Li6Sb2SeS5 in P1
functional: GGA-PBE
volume per atom: 21.3 Å³/atom

GaAlPAs in P3m1
functional: r²SCAN
volume per atom: 21.6 Å³/atom

clausthalite (PbSe)
functional: SevenNet-l3i5 (machine-learned potential)
volume per atom: 30.1 Å³/atom
measured: volume 28.45 Å³/atom (120 K, diffraction)

MgCdHgZnTe4 in I-4
functional: PBE+D3(BJ)
volume per atom: 33.0 Å³/atom